Simulation summary

| formula | symmetry | system | method | remark | V/N [Å^3/atom] | measured |
|---|---|---|---|---|---|---|
| AlGaN₂ | P3m1, trigonal | - | GGA-PBE | - | 11.2 | - |
| TiOsTe | F4̄3m, cubic | - | MACE-MPA-0 (machine-learned potential) | - | 19.3 | - |
| Ge-I | - | - | GGA-PBE | - | 23.9 | volume 22.64 Å³/atom (298 K, diffraction) |
| Mo₂S₃Se | P3m1, trigonal | - | r2SCAN+rVV10 | - | 18.7 | - |
| Al2AsSb | R3m | at 2 GPa | GGA-PBE | - | 26.0 | - |
| K₄ZnBiAs | R3m, rhombohedral | ε_biax = +0.5% in the (101̄0) plane | GGA-PBE | - | 42.1 | - |
| NiCuAl4 | Cmmm | - | GGA-PBE | - | 15.8 | - |
| rocksalt ZrN | - | - | GGA-PBE | - | 12.0 | volume 11.99 Å³/atom (diffraction) |
| CdHgS2 | Pmn21 | - | GGA-PBE | - | 26.5 | - |
| HgZnSe₂ | P3m1, trigonal | P3m1 ordered phase, 25% dissimilar pairs | PET-OMAD-S+D3(BJ) (machine-learned potential) | - | 24.6 | - |
| HfSi₂N₄ | I4̄2d, tetragonal | - | GGA-PBE | - | 10.7 | - |
| RuCoNi₂ | F4̄3m, cubic | - | GGA-PBE | - | 12.0 | - |
| Ta₃W₂Pt₅ | P4/mmm, tetragonal | ε_biax = -2.25% in the (001) plane | EAM (force field) | doubtful: it relaxed to a cell whose proportions differ from the given one's by over 8% | 16.3 | - |
| Al2AsN | F-43m | - | GGA-PBEsol | - | 16.3 | - |
| CrMoC | I4̄m2, tetragonal | - | GGA-PBEsol | - | 10.9 | - |
| ZrSe₂ | P4₂/nmc, tetragonal | - | GGA-PBEsol | - | 23.3 | - |